Sr<sub>2</sub>PtNi<sub>3</sub> [R-3m, #166]; WC; atomic volume 17.1 Å3/atom
BaLiBi [P63/mmc], +1.8% shear strain between [0001] and [1-100]; LDA; conduction-band effective mass 0.07 mₑ
Ba<sub>4</sub>AlInSn<sub>2</sub>Bi<sub>2</sub> [Pm, #6]; PET-OMAD-S (machine-learned potential); compression modulus 25 GPa
BaPt3Cu2 [P6/mmm], -2.4% uniaxial strain along [0001]; PET-OMAD-S (machine-learned potential); strain energy 5.332 meV/atom; σ<sub>uniaxial</sub> (tensile > 0) -4.017 GPa
CdHg<sub>2</sub>Zn<sub>2</sub>Te<sub>5</sub> [R3m, #160]; r2SCAN; atomic volume 32.6 Å3/atom
VCo5Cu2 [I4/mmm]; rMS-RPBEl (remark: doubtful); DOS near E<sub>F</sub> (about ±0.2 eV) 0.751 states/eV per atom; spin polarisation of the electronic states near the Fermi level -43.36 %; max. atomic spin moment m<sub>s</sub> 1.534 μB
MnO (manganese monoxide) [R-3m, #166]; PBEsol; net spin moment 0.00 μB per atom
NaLaTi<sub>2</sub>O<sub>6</sub> (sodium lanthanum titanate) [P4/mmm, #123], uniaxial [110] strain of -0.8%; MACE-MPA-0 (machine-learned potential); strain energy 0.599 meV/atom; σ<sub>uniaxial</sub> (tensile > 0) -2.007 GPa
Au<sub>6</sub>Si [P4/mmm, #123]; PBEsol; lowest zone-centre optic mode frequency (negative when imaginary) 53.65 cm-1
NaAg<sub>2</sub>VS<sub>3</sub>Se [Cm, #8]; HSE06 (remark: doubtful); conduction-band effective mass 4.69 mₑ
MgSiO3 [P21/c], +3% biaxial strain in the (100) plane; LDA; calculated smallest direct gap 4.594 eV [experiment: unstrained MgSiO3 (enstatite, Pbca): band gap 8.8 eV (300 K, normal-incidence specular reflectance)]
La2Ir3RhGe4 [P-4m2]; r2SCAN; 589 nm reflectivity 49.98 %; refractive index at 589 nm 2.578; extinction coefficient at 589 nm 2.795; refractive index at 193 nm 2.126; extinction coefficient at 193 nm 1.976
Nb2MoAl7Co [Cm]; r2SCAN; DOS near E<sub>F</sub> (about ±0.4 eV) 0.399 states/eV per atom; polycrystalline shear modulus in the Voigt-Reuss-Hill approximation 80.24 GPa; polycrystalline Young's modulus (Hill) 203.9 GPa; ν<sub>H</sub> 0.270; v<sub>L</sub> (polycrystal) 6.939 km s⁻¹; transverse elastic wave velocity in the polycrystal 3.893 km s⁻¹
CaMg<sub>2</sub>Ag<sub>4</sub> [I4/mmm, #139], cell parameters taken from BaMg<sub>2</sub>Ag<sub>4</sub>; PBEsol (remark: doubtful); DOS near E<sub>F</sub> (about ±0.2 eV) 0.354 states/eV per atom
TiMoS<sub>2</sub>Se<sub>2</sub> [P3m1, #156], uniaxial [11-20] strain of +1.5%; r²SCAN+D3(BJ); strain averaged over the two transverse directions -0.350 %
CuAgCdGeSe<sub>2</sub>Te<sub>2</sub> [P1, #1], uniaxial [010] strain of -2%; r2SCAN; strain energy 1.180 meV/atom; σ<sub>uniaxial</sub> (tensile > 0) -0.642 GPa
MnCo<sub>7</sub> [Fm-3m, #225], ε<sub>biax</sub> = +2% in the (001) plane; PBEsol; DOS near E<sub>F</sub> (about ±0.2 eV) 1.483 states/eV per atom; spin polarisation of the electronic states near the Fermi level -22.91 %; max. atomic spin moment m<sub>s</sub> 2.048 μB; magnetocrystalline anisotropy energy (positive for an easy axis) 0.001 meV/atom; MCA energy density (+ easy axis, − easy plane) 0.020 MJ/m³; local orbital moment on the most magnetic species 0.019 μB
VPt<sub>2</sub>S<sub>2</sub>Se<sub>4</sub> [P3m1, #156], NM calculation; r²SCAN-L (remark: doubtful: it includes the strain energy of another functional's geometry); energy difference E − E<sub>FM</sub> (reference initialized as FM) 232.2 meV per V atom
Hf<sub>4</sub>MnPd<sub>3</sub> [P4/mmm, #123]; AM05; ΔE<sub>f</sub> -0.55 eV atom⁻¹
cubic Cs2CeI6 (cesium cerium iodide) [#225]; LDA+U (remark: doubtful); directionally averaged hole effective mass (harmonic mean) 0.855 mₑ
Bi<sub>2</sub>OS<sub>2</sub> [P4/nmm, #129], at a pressure of 8 GPa; r²SCAN+D3(BJ); calculated smallest direct gap 0.983 eV [experiment: Bi2OS2 (P4/nmm): optical gap 0.99 eV (from a Tauc plot that assumes a direct transition, at an unstated temperature, by diffuse reflectance, on a powder)]
Ba<sub>6</sub>Se<sub>4</sub>S [C2/m, #12], ε<sub>biax</sub> = +1% in the (100) plane; r2SCAN; a 8.048 angstrom; lattice parameter b 14.11 angstrom; lattice constant c 8.179 angstrom; volumetric mass density 4.460 g cm⁻³; ⟨d<sub>NN</sub>⟩ 3.272 angstrom; minimum first-shell coordination distance d<sub>min</sub> of S 3.225 angstrom
SO<sub>2</sub> (sulphur dioxide) [P2<sub>1</sub>, #4], at a pressure of 0.5 GPa; r²SCAN+D3(BJ); atomic volume 16.6 Å3/atom [experiment: SO2 (Aea2) at ambient pressure: volume 18.45 Å³/atom (143 K, diffraction)]
C40 TaSi2 [P6422]; r2SCAN; a 4.783 angstrom; lattice constant c 6.555 angstrom; volumetric mass density 9.094 g cm⁻³; ⟨d<sub>NN</sub>⟩ 2.567 angstrom; minimum first-shell coordination distance d<sub>min</sub> of Ta 2.604 angstrom; largest Ta–ligand distance in the first coordination shell 2.832 angstrom [experiment: a = 4.773, c = 6.552 Å (CrSi2 type), density 9.1 g/cm³ (C40)]